When orthorhombic Ru$_{2}$SSe$_{4}$Zn (Pca2$_{1}$) is calculated with r2SCAN, the bulk modulus is 124 GPa.
When tetragonal Ni$_{9}$WZr$_{2}$ (P$\bar{4}$m2) is calculated with r2SCAN, the bulk modulus is 210 GPa.
We ran PBE on cubic Ag$_{2}$CaMg (Fm$\bar{3}$m) and found that its bulk modulus is 47 GPa.
We ran r2SCAN on monoclinic C$_{4}$OZr$_{5}$ (C2/m) and found that its bulk modulus is 225 GPa.
We ran r2SCAN on tetragonal Sr$_{5}$Tl$_{3}$ (I4/mcm) and found that its bulk modulus is 23 GPa.
We ran PBE on ZrZn (Pm-3m) and found that its bulk modulus is 108 GPa.
When hexagonal Ni$_{2}$Si (dinickel silicide) (P$\bar{6}$2m) (spin polarization neglected) is calculated with r2SCAN, the bulk modulus is 216 GPa. In the lab, Ni2Si (orthorhombic Pbnm, Pnma) shows a bulk modulus of 147 GPa (x-ray diffraction).
We ran r2SCAN+rVV10 on Cd3As2 (P42/nmc) and found that its bulk modulus is 54 GPa. Experimentally, Cd3As2 (tetragonal phase I, I41/acd) has a bulk modulus of 54 GPa (300 K, high-pressure powder XRD).
When tetragonal CoPY (I4$_{1}$md) (spin polarization neglected) is calculated with r2SCAN, the bulk modulus is 141 GPa.
When cubic EuMg (Pm$\bar{3}$m) is calculated with r2SCAN, the bulk modulus is 24 GPa.
We ran r2SCAN+U on schafarzikite-type zinc antimonite (spin polarization neglected) and found that its bulk modulus is 54 GPa.
When hexagonal vanadium disilicide is calculated with r2SCAN, the bulk modulus is 188 GPa. When it is measured, the bulk modulus is 167.2 GPa (single crystal, Hill average of measured single-crystal elastic constants).
When rhombohedral Li$_{4}$Mn$_{3}$O$_{8}$ (R$\bar{3}$m) is calculated with r2SCAN+U, the bulk modulus is 118 GPa.
We ran r2SCAN on tetragonal BGeLiO$_{4}$ (I$\bar{4}$) and found that its bulk modulus is 98 GPa.
When RbK(BF4)2 (R-3m) is calculated with r2SCAN, the bulk modulus is 19 GPa.
When orthorhombic Cs$_{2}$Mn$_{3}$Te$_{4}$ (Ibam) is calculated with r2SCAN+rVV10, the bulk modulus is 22 GPa.
When rhombohedral PrSbSeTh (R3m) is calculated with r2SCAN+rVV10, the bulk modulus is 82 GPa.
When monoclinic BKLi$_{2}$Se$_{3}$ (P2$_{1}$/m) is calculated with PBE, the bulk modulus is 10 GPa.
We ran r2SCAN on Ba2GdTaO6 (Fm-3m) and found that its bulk modulus is 148 GPa.
We ran r2SCAN on tetragonal Al$_{4}$EuRe$_{2}$ (I4/mmm) and found that its bulk modulus is 153 GPa.
When orthorhombic Ga$_{2}$PtSc (Cmcm) is calculated with r2SCAN, the bulk modulus is 130 GPa.
We ran PBE on tetragonal AsNi$_{8}$ (I4/mmm) and found that its bulk modulus is 190 GPa.
We ran r2SCAN on rhombohedral C$_{2}$VW (R$\bar{3}$m) and found that its bulk modulus is 346 GPa.
We ran r2SCAN on monoclinic Li$_{2}$TiO$_{3}$ (lithium metatitanate) (C2/c) and found that its bulk modulus is 135 GPa.
When C14 Laves phase GdOs$_{2}$ is calculated with PBE, the bulk modulus is 204 GPa.
When cubic BaLa$_{2}$O$_{4}$ (Fd$\bar{3}$m) (spin polarization neglected) is calculated with r2SCAN, the bulk modulus is 93 GPa.
When RbSc2NTe2 (P4/mmm) is calculated with r2SCAN+rVV10, the bulk modulus is 46 GPa.
We ran r2SCAN on rhombohedral Os$_{3}$Te$_{8}$ (R$\bar{3}$) and found that its bulk modulus is 76 GPa.
We ran PBE on hexagonal CoSb$_{2}$Zr$_{6}$ (P$\bar{6}$2m) and found that its bulk modulus is 117 GPa.
When monoclinic AgAuKP$_{3}$ (Cc) is calculated with r2SCAN+rVV10, the bulk modulus is 57 GPa.
We ran r2SCAN on tetragonal Ce$_{4}$La$_{3}$Th$_{4}$ (I4/mmm) and found that its bulk modulus is 38 GPa.
We ran r2SCAN on hexagonal AlB$_{8}$Nb$_{2}$V (P6/mmm) and found that its bulk modulus is 258 GPa.